Computed values

## CuGaS2 in P3m1, -2% biaxial strain in the (0001) plane
PBE results
density of states within about 0.2 eV of the Fermi level: 0.090 states/eV per atom

## orthorhombic nickel germanide in Pnma, biaxially strained by +2% in the (001) plane
PBEsol results
longest distance from Ni to its first shell of neighbours: 2.803 Å
strain normal to the (001) plane: -2.320 %

## tetragonal Zn₅Sn₇ in I4mm
PET-MAD-S 1.6 (machine-learned potential) results
volume: 23.0 Å³ per atom

## orthorhombic CsAuO₂ in Cmcm
HSE06@PBE results
computed smallest direct gap: 3.709 eV

## TiVCo2Si2 in Pmn21, +1.5% biaxial strain in the (001) plane
r2SCAN results
volume: 12.5 Å³ per atom

## monoclinic titanium orthosilicate (TiSiO₄) in P2, -3.6% [010] uniaxial strain
rigid-ion Morse (force field) results
volume: 16.0 Å³ per atom

## orthorhombic silver(I) sulfide (Ag₂S) in Cmce
MACE-MPA-0 (machine-learned potential) results
volume: 19.4 Å³ per atom
expt.: Ag2S (P21/c): volume 18.93 Å³/atom (diffraction)

## rhombohedral ordered Mg₀.₅Zn₀.₅O in R3̄m, (0001) biaxial strain, ε_∥ = -4.5%, ε_⊥ = 0
rev-vdW-DF2 results
computed smallest direct gap: 3.107 eV
expt.: Mg0.5Zn0.5O (alloy, P63mc): band gap 4.5 eV (film)

## β-cadmium diphosphide
r2SCAN results
formation energy: -0.20 eV per atom

## rhombohedral Mg₂SnGeO₆ in R3
revTPSS results
remark: doubtful: it includes the strain energy of another functional's geometry
formation energy: -2.17 eV per atom

## sphalerite zinc(II) selenide
Stillinger-Weber (force field) results
bulk modulus: 63 GPa
expt.: bulk modulus 64.57 GPa

## orthorhombic MnFePtCo in Pmmm, biaxially strained by -1% in the (100) plane
PBE results
volume: 12.5 Å³ per atom

## tetragonal Pd₂NCl in P4̄m2, at the lattice parameters of Pt₂NCl
LDA results
elastic constant C44: 5.67 GPa
Poisson's ratio (Hill average): 0.420
longitudinal speed of sound in a polycrystal: 4.598 km/s
transverse speed of sound in a polycrystal: 1.712 km/s
elastic Debye temperature: 236.4 K

## monoclinic ScInAlN₃ in Cm, biaxially strained by -1.2% in the (001) plane
PBEsol results
energy relative to the unstrained cell: 3.730 meV/atom
mean in-plane stress, positive in tension: -4.543 GPa

## tetragonal VCoB₂ in I4̄m2, at the lattice parameters of MnCoB₂
PBEsol results
density of states within about 0.2 eV of the Fermi level: 0.457 states/eV per atom

## tetragonal SrCu₂As₂ in I4/mmm
PET-OMAD-S (machine-learned potential) results
volume: 18.4 Å³ per atom

## trigonal PbReS₂Se₂ in P3m1, at p = 6 GPa
r2SCAN+rVV10 results
density of states within about 0.2 eV of the Fermi level: 0.884 states/eV per atom

## LiTi3S6 in P-3m1, +1% biaxial strain in the (0001) plane
vdW-DF-cx results
density of states within about 0.2 eV of the Fermi level: 0.376 states/eV per atom

## monoclinic GdGa₃O₆ in Cm, biaxially strained by +3.6% in the (001) plane
MACE-MPA-0+D3(BJ) (machine-learned potential) results
volume: 12.9 Å³ per atom

## rhombohedral Zr₂Si₃C₃Sn₂ in R3m
rev-vdW-DF2 results
volume: 16.4 Å³ per atom

## trigonal ordered Si₀.₁₂₅Ge₀.₈₇₅ in P3m1, under uniaxial strain of -4.5% in the [0001] direction, other dimensions fixed
LDA results
energy relative to the unstrained cell: 24.31 meV/atom
uniaxial stress, positive in tension: -8.212 GPa

## Al3P2As in P3m1
PBE results
hole mass (harmonic mean over directions): 0.308 m_e

## molybdenum(IV) sulfide (MoS₂), isolated sheet, +3% uniaxial strain along the shortest lattice vector, other dimensions fixed
PBEsol results
remark: without LO-TO splitting
highest zone-center phonon frequency: 467 cm⁻¹

## rhombohedral Sc₅Al₂N₇ in R3̄m
PBE results
density: 4.191 g/cm³
mean distance to the nearest neighbour: 2.193 Å
lattice constant a: 3.114 Å
lattice constant c: 53.34 Å
mean distance from the Al site to its 6 nearest neighbours: 2.132 Å

## rhombohedral ordered Mg₀.₅Cd₀.₅Se in R3m
HSE06@PBE results
computed smallest direct gap: 2.184 eV

## AuCu3-type lanthanum tristannide
TPSS results
remark: doubtful
mean Fermi velocity: 6.212 10⁵ m/s

## tetragonal aluminium arsenate (AlAsO₄) in I4̄, at the lattice parameters of AlPO₄
PBE results
mean distance to the nearest neighbour: 1.715 Å
mean distance from the As site to its 4 nearest neighbours: 1.705 Å

## trigonal CuZn₅O₆ in P3m1
r2SCAN results
computed band gap: 0.00 eV

## TaMoC2 in P-3m1
PBEsol results
density of states within about 0.2 eV of the Fermi level: 0.555 states/eV per atom
mean Fermi velocity: 3.982 10⁵ m/s
shear modulus (Hill average): 203.7 GPa
Young's modulus (Hill average): 508.1 GPa
elastic constant C11: 539.1 GPa
elastic constant C12: 143.9 GPa

## trigonal In₄PAsSb₂ in P3m1
PET-MAD-S 1.6 (machine-learned potential) results
lowest optical phonon at the zone centre (negative if imaginary): 32.30 cm⁻¹

## tetragonal vanadia (V₂O₅) in I4/mmm
PBE results
volume: 15.6 Å³ per atom
expt.: V2O5 (Pmmn): volume 12.65 Å³/atom (diffraction)

## tetragonal lead titanium oxide, +0.75% [110] uniaxial strain
SevenNet-0 (machine-learned potential) results
volume: 14.3 Å³ per atom
expt.: unstrained PbTiO3 (P4mm): volume 12.63 Å³/atom (diffraction)